Simulation summary

compound & symmetry & case & theory & remark & result & experiment \\
\hline
SrCrMoO6 & Cm, no. 8 & - & HSE & - & largest atomic spin magnetic moment 1.824 Bohr magnetons & - \\
W2MoVTe8 & P3m1, no. 156 & (0001)-plane biaxial strain: +0.75% & rev-vdW-DF2 & - & largest atomic spin magnetic moment 0.790 Bohr magnetons; E_strain 1.190 meV atom⁻¹; average in-plane normal stress (+ tensile, − compressive) 1.006 GPa & - \\
CuS2O7 & P-1, no. 2 & at 3 GPa & GGA-PBEsol & - & largest atomic spin magnetic moment 0.664 Bohr magnetons & - \\
EuFCl & P4/nmm, no. 129 & - & PBEsol+D3(BJ) & - & largest atomic spin magnetic moment 6.992 Bohr magnetons & - \\
Mg3MnO4 & Pmmm, no. 47 & - & SCAN+rVV10 & - & largest atomic spin magnetic moment 4.451 Bohr magnetons & - \\
Gd3SbO3 & C2/m & at 20 GPa & GGA-PBEsol & not the ground state & largest atomic spin magnetic moment 6.793 Bohr magnetons & - \\
half-Heusler ErNiSb & - & (110)-plane biaxial strain: +2% & HSE & - & largest atomic spin magnetic moment 3.018 Bohr magnetons; E_strain 9.920 meV atom⁻¹; average in-plane normal stress (+ tensile, − compressive) 3.697 GPa & - \\
MgCo2 & Fd-3m, no. 227 & tetrahedral magnetic structure & GGA-PBEsol & - & largest atomic spin magnetic moment 0.532 Bohr magnetons & - \\
TiNi7 & P-6m2, no. 187 & with the lattice vectors of VNi7 & r²SCAN & - & largest atomic spin magnetic moment 0.688 Bohr magnetons & - \\
W2MnRu3 & P4/mmm, no. 123 & - & GGA-PBEsol & not the ground state; doubtful & largest atomic spin magnetic moment 0.639 Bohr magnetons & - \\
MnHg3Se4 & P-43m & -0.5% biaxial strain in the (111) plane & HSE & - & largest atomic spin magnetic moment 4.437 Bohr magnetons & - \\
CsRb2MnO4 & I-4, no. 82 & with the lattice vectors of CsRb2ReO4 & PBEsol+SOC & - & largest atomic spin magnetic moment 1.574 Bohr magnetons; highest atom-resolved orbital moment mL in absolute value 0.032 Bohr magnetons & - \\
RuCuF6 & P-31c, no. 163 & with the lattice vectors of RuAgF6 & r²SCAN+D3(BJ) & - & largest atomic spin magnetic moment 1.659 Bohr magnetons & - \\
La2Mn2O5 & Pbam & +1.5% shear strain between [001] and [010] & vdW-DF2 & - & largest atomic spin magnetic moment 3.367 Bohr magnetons & - \\
LiLa2RuO6 & C2/m, no. 12 & (001)-plane biaxial strain: -2.4% & GGA-PBEsol & - & largest atomic spin magnetic moment 1.414 Bohr magnetons; E_strain 10.27 meV atom⁻¹; average in-plane normal stress (+ tensile, − compressive) -5.871 GPa & unstrained LiLa2RuO6 (P21/c): ordered moment = 2.2 μB (for Ru, give or take 0.2, by neutron diffraction) \\
MnCo2B4 & Immm & spins up-down-up-down & HSE & - & largest atomic spin magnetic moment 2.828 Bohr magnetons & - \\